DFT results

Within DFT (r2SCAN), ZnGa10O16 (R3m) is found to have a shear modulus of 81 GPa and an elastic modulus (E) of 212 GPa. Mg4PtAl3Cr4S16 (P2/m, no. 10) was studied in hybrid DFT (HSE06), where its crystallographic density D_x equals 3.45 g/cm3 and its energy above the lowest-energy combination of other phases equals 39 meV/atom. TiGe8As7Te20 (P1) was studied in r²SCAN+rVV10, where its E_form equals -0.06 eV atom⁻¹. Within hybrid DFT (HSE06), Zn2As2O7 (C2/m) is found to have a calculated direct band gap of 4.64 eV and a calculated electronic band gap E_g with SOC included of 4.16 eV. CaMg(AsO4)F (C2/c) was studied in r²SCAN+rVV10, where its volume per atom equals 12.0 Å³/atom. Measurements on it find a volume of 12.11 Å³/atom (diffraction). Cd31CrO16Te16 (C2, no. 5) was studied in DFT (r2SCAN), where its shear modulus equals 15 GPa and its elastic modulus (E) equals 41 GPa. The (100) facet of ZnIn2SnP4 (I-4, no. 82) was studied in r²SCAN+rVV10, where its surface energy per unit area equals 1.03 J m-2. HfMnFe4 (F-43m, no. 216) was studied in DFT (r2SCAN), where its E_form equals -0.14 eV atom⁻¹. Within r²SCAN+rVV10, Ba2Sr2As2O (I4/mmm, no. 139) is found to have a crystallographic density D_x of 4.99 g/cm3, an energy above the lowest-energy combination of other phases of -62 meV/atom and a cohesion energy of 4.39 eV atom⁻¹. Bi2Mg4O9 (P-3c1, no. 165) was studied in HSE06 (on a learned potential's structures, which DFT didn't relax again where its forces were small, with any size correction from that potential's own relaxations, and in HSE06's lattice), where its E_m (Cu_i, lowest-barrier path, HSE06) equals 1.05 eV. Within DFT (r2SCAN), the (11-23) facet of C14 Laves phase ZrRu2 is found to have a surface energy per unit area of 2.61 J m-2. The (001) facet of Y3Zr2N4 (C2/m, no. 12) was studied in DFT (r2SCAN), where its WF equals 3.61 eV. NbW4 (C2/m, no. 12) was studied in DFT (r2SCAN), where its crystallographic density D_x equals 16.94 g/cm3, its energy above the lowest-energy combination of other phases equals 9 meV/atom, its cohesion energy equals 7.71 eV atom⁻¹ and its Fermi-level density of states equals 0.37 per eV per atom. Within HSEsol, PbMg15Te8S8 (C2) is found to have a magnetic moment of 0.00 μ_B/atom. Within r²SCAN+U, the (0001) facet of LiTaO2 (P63/mmc, no. 194) is found to have an ionization potential (IP) of 1.60 eV. Within DFT (r2SCAN), Cs3Mo2N5 (I41) is found to have a bulk elastic modulus of 36 GPa. Nb5Al (Cmmm, no. 65) was studied in r²SCAN+rVV10, where its volume per atom equals 17.5 Å³/atom. Within r²SCAN+rVV10, SrZn2Te3 (Cc, no. 9) is found to have a crystallographic density D_x of 5.25 g/cm3, an energy above the lowest-energy combination of other phases of 143 meV/atom and a cohesion energy of 3.03 eV atom⁻¹. Within DFT (r2SCAN), Na3CuCl4 (Pmn21, no. 31) is found to have a shear modulus of 3 GPa and an elastic modulus (E) of 9 GPa. ScPt5Ge (P4/mmm) was studied in DFT (r2SCAN), where its calculated bandgap equals 0.00 eV. Ti7Sn4 (R-3m, no. 166) was studied in r²SCAN+rVV10, where its E_form equals -0.39 eV atom⁻¹. Within DFT (r2SCAN), Hf3CuSi3 (C2/m) is found to have a magnetic moment of 0.00 μ_B/atom. Hf2RuOs (Fm-3m, no. 225) was studied in DFT (r2SCAN), where its volume per atom equals 17.0 Å³/atom. Within DFT (r2SCAN), Ta4MoSb4 (I4/m, no. 87) is found to have a crystallographic density D_x of 11.48 g/cm3, an energy above the lowest-energy combination of other phases of 33 meV/atom, a cohesion energy of 5.46 eV atom⁻¹ and a Fermi-level density of states of 0.41 per eV per atom.